DFT results

1. Zn3SeTe2 in Cmc21, +3% biaxial strain in the (001) plane: Stillinger-Weber (force field) mean atomic volume 27 Å3/atom
2. barium lead titanium oxide (BaPbTi2O6) in #123, biaxial ε_∥ = +2%, (110) plane: PBE a-axis length 4.016 Å, c lattice constant 8.145 Å, ρ_calc 6.784 g/cm3, avg. NN distance r_NN 2.170 Å, minimum first-shell distance around Ti 2.003 Å, maximum first-shell bond length around titanium 2.070 Å
3. aluminum tantalate in #115: PBE calculated bandgap energy 3.1 eV
4. Ta3WS8 in Cmmm: rSCAN calculated bandgap energy 0.0 eV
5. BaSrZr2O6 in Amm2, started as Cm: PBE E_f -3.3 eV per atom
6. BaSrNiWO6 in F-43m, +1.6% uniaxial strain along [001]: PBEsol maximum spin magnetic moment on a single atom 1.579 μ_B, E_strain 1.618 meV atom⁻¹, uniaxial tensile stress (negative in compression) 2.719 GPa
7. SnSi2CGe2 in P3m1, at 2 GPa: rev-vdW-DF2 relative volume change -2.752 %
8. cobalt trifluoride in #221: PBEsol (remark: doubtful: it includes the strain energy of another functional's geometry) energy relative to the R-3c phase 22.15 meV atom⁻¹
9. SnGe in I-4m2: r2SCAN ρ_calc 5.506 g/cm3, avg. NN distance r_NN 2.620 Å, a-axis length 4.327 Å, c lattice constant 18.49 Å, average Sn-site bond length (4 nearest neighbors) 2.739 Å
10. intermetallic Sc6Cr8Rh7Ga8 in #225: PBE magnetic moment per atom 0.2 Bohr magnetons per atom
11. Ga3As2Sb in #44: PET-OMAD-S (machine-learned potential) θ_D from elastic constants 293.2 K
12. LuCuNCl in P3m1: PBEsol mean atomic volume 17 Å3/atom
13. ordered FeSn0.25Ge1.75 in #38, under biaxial strain of +2% in the (100) plane, other dimensions fixed: SevenNet-l3i5 (machine-learned potential) E_strain 8.859 meV atom⁻¹, average in-plane stress (σ_xx + σ_yy)/2 (tensile > 0) 4.373 GPa
14. Ti2N2O in #36, uniaxial strain ε = -4.5% along [100]: PBE E_strain 10.88 meV atom⁻¹, uniaxial tensile stress (negative in compression) -4.327 GPa
15. zinc blende cadmium telluride: PBEsol (remark: without LO-TO splitting) highest phonon wavenumber at q = 0 (without LO–TO splitting) 142 cm-1 [experiment: highest zone-centre phonon = 141 cm⁻¹ (Raman scattering)]
16. δ-WN in P-6m2, +3% biaxial strain in the (0001) plane, other dimensions held: WC density of states N(E) averaged over approximately E_F ± 0.2 eV 0.540 states/eV per atom, average band velocity magnitude at E_F 6.691 10⁵ m/s, E_strain 44.29 meV atom⁻¹, average in-plane stress (σ_xx + σ_yy)/2 (tensile > 0) 22.68 GPa